| compound | symmetry | case | theory | result | measured |
|---|---|---|---|---|---|
| C11H6ClO3P | P-1 | at 4.5 GPa | PBE0 | calculated E<sub>g</sub> (direct) 3.841 eV | - |
| Ga2Al3PAs4 | Imm2 | on the lattice of In2Al3PAs4 | LAK | calculated E<sub>g</sub> (direct) 1.692 eV | - |
| triclinic Sc<sub>2</sub>Si<sub>4</sub>O<sub>11</sub> | P-1 | uniaxial strain ε = +0.8% along [100] | DSH | calculated E<sub>g</sub> (direct) 8.438 eV | - |
| orthorhombic PbZrO<sub>3</sub> (lead zirconium oxide) | Amm2 | - | QSGW | calculated E<sub>g</sub> (direct) 4.692 eV | - |
| trigonal Ga<sub>2</sub>Al<sub>4</sub>Sb<sub>3</sub>As<sub>3</sub> | P3m1 | - | r²SCANh | calculated E<sub>g</sub> (direct) 1.178 eV | - |
| tetragonal Li<sub>2</sub>BaSnO<sub>4</sub> (lithium barium tin oxide) | I-42m | - | HSE06 hybrid DFT | calculated E<sub>g</sub> (direct) 4.418 eV; reciprocal of the direction-averaged inverse hole effective mass 1.611 m_0 | - |
| Pb3CdSnTe5 | R3m | +0.8% biaxial strain in the (0001) plane | HSE06 hybrid DFT | calculated E<sub>g</sub> (direct) 0.983 eV | - |
| perovskite LaLuO<sub>3</sub> | - | - | r2SCAN meta-GGA | calculated E<sub>g</sub> (direct) 4.728 eV | optical gap 5.6 eV (perovskite) |
| monoclinic La<sub>2</sub>TaNbO<sub>8</sub> (lanthanum tantalum niobium oxide) | C2 | - | HSE06 hybrid DFT | calculated E<sub>g</sub> (direct) 5.502 eV | - |
| MgCd4Se5 | I-4 | - | TPSSh | calculated E<sub>g</sub> (direct) 1.806 eV | - |
| triclinic C<sub>22</sub>H<sub>4</sub>F<sub>8</sub>O<sub>2</sub> | P-1 | under an applied pressure of 4 GPa | HISS | calculated E<sub>g</sub> (direct) 2.708 eV | - |
| trigonal Sn<sub>3</sub>GeSe<sub>8</sub> | P-3m1 | - | r²SCAN+D3(BJ) | calculated E<sub>g</sub> (direct) 0.714 eV | - |
| Ruddlesden–Popper Sr3Ti2O7 | I4/mmm | - | HSE06 hybrid DFT | calculated E<sub>g</sub> (direct) 3.705 eV | - |
| trigonal SrCaO<sub>2</sub> (strontium calcium oxide) | P-3m1 | - | DFT-LDA | calculated E<sub>g</sub> (direct) 3.173 eV | - |
| cubic Ba<sub>3</sub>GeO | Pm-3m | keeping the Ba<sub>3</sub>SnO lattice | LC-ωPBE | calculated E<sub>g</sub> (direct) 3.625 eV | Ba3GeO (Pnma): optical gap 0.58 eV (at an unstated temperature, by diffuse reflectance, on a polycrystal) |
| C3IN | P21/m | - | DSH | calculated E<sub>g</sub> (direct) 5.756 eV | - |
| rhombohedral In<sub>2</sub>Al<sub>2</sub>As<sub>3</sub>Sb | R3m | - | HSE06 hybrid DFT | calculated E<sub>g</sub> (direct) 0.218 eV | - |
| trigonal GeSc<sub>4</sub>Se<sub>7</sub> | P-3m1 | uniaxial strain ε = +0.75% along [11-20] | HSE06 hybrid DFT | calculated E<sub>g</sub> (direct) 1.926 eV | - |
| trigonal CsPdO<sub>6</sub>Br | P312 | keeping the CsPdO<sub>6</sub>I lattice | DD-r²SCANH | calculated E<sub>g</sub> (direct) 3.217 eV | - |
| h-BN | - | uniaxial strain ε = +0.5% along [1-100] | HSE06 hybrid DFT | calculated E<sub>g</sub> (direct) 4.796 eV | BN (hexagonal (h-BN), P63/mmc): smallest direct gap 6.45 eV (film, doped, 300 K, photocurrent excitation spectroscopy) |
| monoclinic Bi<sub>2</sub>GaSbTe<sub>6</sub> | Pm | keeping the Bi<sub>2</sub>InSbTe<sub>6</sub> lattice | HSE06 hybrid DFT | calculated E<sub>g</sub> (direct) 1.046 eV | - |
| rhombohedral MgS (magnesium sulfide) | R3m | - | HISS | calculated E<sub>g</sub> (direct) 5.134 eV; reciprocal of the direction-averaged inverse hole effective mass 0.739 m_0 | - |
| monoclinic GaSeBr<sub>7</sub> | Pc | +2% strain along the [100] axis, no transverse cell relaxation | PBEsol0 | calculated E<sub>g</sub> (direct) 3.868 eV | - |
| rhombohedral Pb<sub>2</sub>Zn<sub>3</sub>Te<sub>5</sub> (lead zinc telluride) | R3m | under an applied pressure of 3 GPa | r²SCAN0 | calculated E<sub>g</sub> (direct) 2.207 eV | - |